compound & symmetry & case & measured & functional & theoretical bandgap [eV] \\
\hline
V$_4$Ru$_4$Ni$_5$(100) & I4/m & 13.8 Å thin film & - & PBEsol & 0.0 \\
Bi$_2$Pd(110) & Fm$\bar{3}$m & 11.9 Å thin film & bulk Bi2Pd (phase not stated): band gap 0 eV (a metal, no gap) & MGGAC & 0.0 \\
Ba5Bi2O2 & C2/m & (110) surface, 10.3 Å film & - & HSE06 & 0.9 \\
Fe$_3$Co$_2$NiGe$_3$ & Amm2 & - & - & HSE06 & 0.0 \\
Sc$_3$VIr$_{12}$ & Im$\bar{3}$m & - & - & SOGGA & 0.0 \\
CaTl$_2$PbBr$_6$ & R3 & - & - & HSE06 & 4.4 \\
MgCdZn$_3$Te$_5$ & Imm2 & - & - & HSEsol & 2.0 \\
Ru & - & - & band gap 0 eV (a metal, no gap) & WC & 0.0 \\
BeZnSeTe & P3m1 & - & - & evGW@r2SCAN & 3.0 \\
ZrCuGeAs & P4/nmm & - & - & LDA & 0.0 \\
Y2GeSb & Cmcm & (001) surface, 8.2 Å film & - & PBEsol & 0.0 \\
KNaMnH6 & F-43m & - & - & DD-r2SCANH & 5.6 \\